DFT results

Calculations on La₄FeCuCo₂Ge₈ (space group Cm) (5 GPa) with r²SCAN yield a volume of 18.6 Å³/atom. Calculations on GeSc₂Te₄ (space group I-4m2) with r2SCAN+rVV10 yield a volume of 28.8 Å³/atom. Calculations on AuGe₄P₂ (space group C2/m) with HSE yield a volume of 19.8 Å³/atom. Calculations on Ba₂SnBi₅ (space group I4mm) with HSE yield a volume of 34.2 Å³/atom. With GFN1-xTB (tight binding), we obtain for titanium diselenide (space group P6₃mc) (3 GPa) (remark: doubtful: it relaxed to a cell whose proportions differ from the given one's by over 8%) a volume of 18.8 Å³/atom. As measured, TiSe2 (P-3m1) at ambient pressure has a volume of 21.80 Å³/atom (diffraction). With EAM (force field), we obtain for Mo2Co3Al (space group Cmmm) (at 2 GPa) (remark: doubtful: it relaxed to a cell whose proportions differ from the given one's by over 8%) a volume of 13.4 Å³/atom. Calculations on AgCu₄NiBi₂ (space group Pm) with PET-OMat-S (machine-learned potential) yield a volume of 16.8 Å³/atom. With PET-OMAD-S+D3(BJ) (machine-learned potential), we obtain for MgZnS₂ (space group Pmc2₁) (uniaxially strained by -1.2% along [010]) a volume of 20.2 Å³/atom. With r²SCAN, we obtain for Ge₄SSeTe₂ (space group P4/mmm) a volume of 24.0 Å³/atom. Calculations on Pt₂Co₅Ni₃ (space group P3m1) (10 GPa) with EAM (force field) yield a volume of 11.2 Å³/atom. With mBEEF, we obtain for Cs₂SnCl₅Br (space group I4mm) a volume of 34.3 Å³/atom. Calculations on PtCu (space group Pm-3m) with rSCAN yield a volume of 13.4 Å³/atom. With PET-MAD-S 1.6 (machine-learned potential), we obtain for SrYF5 (space group Immm) a volume of 19.7 Å³/atom. Calculations on Au2AlBSe4 (space group I-4) with r²SCAN yield a volume of 21.5 Å³/atom. With HSE06+D3(BJ), we obtain for C₈H₈Fe₂N₈O₄S₂ (space group P-1) a volume of 12.4 Å³/atom. In the lab, it shows a volume of 12.20 Å³/atom (183 K, diffraction). Calculations on Pb₂SnS₃ (space group Pmmn) (-0.5% (001) biaxial strain) with DFT-LDA yield a volume of 24.5 Å³/atom. Calculations on Y2Pd2In (space group P4/mbm) with CHGNet 0.3.0 (machine-learned potential) yield a volume of 22.5 Å³/atom. Calculations on hexagonal tungsten disilicide (space group P6₂22) (uniaxially strained by +1.6% along [1-100]) with PET-MAD-S 1.6 (machine-learned potential) yield a volume of 13.4 Å³/atom. When unstrained WSi2 (I4/mmm) is measured, the volume is 13.48 Å³/atom (diffraction). Calculations on BeCd₂Se₂Te (space group P3m1) with SCAN0 yield a volume of 26.2 Å³/atom. Calculations on La₂FeIr₄Pb₃ (space group P-4m2) with GGA-PBEsol yield a volume of 21.5 Å³/atom. Calculations on NiAl3 (space group Pmmm) (-1.6% biaxial strain in the (001) plane) with PET-OMAD-S (machine-learned potential) yield a volume of 13.6 Å³/atom. With GFN1-xTB (tight binding), we obtain for Al₂Ga₂NAs₃ (space group P3m1) a volume of 20.1 Å³/atom. With GGA-PBEsol, we obtain for CuIn₂S₄ (space group I-4) a volume of 22.4 Å³/atom. Calculations on La₆CoSn₂ (space group P-62m) (-1.5% (0001) biaxial strain) with HSE yield a volume of 30.5 Å³/atom.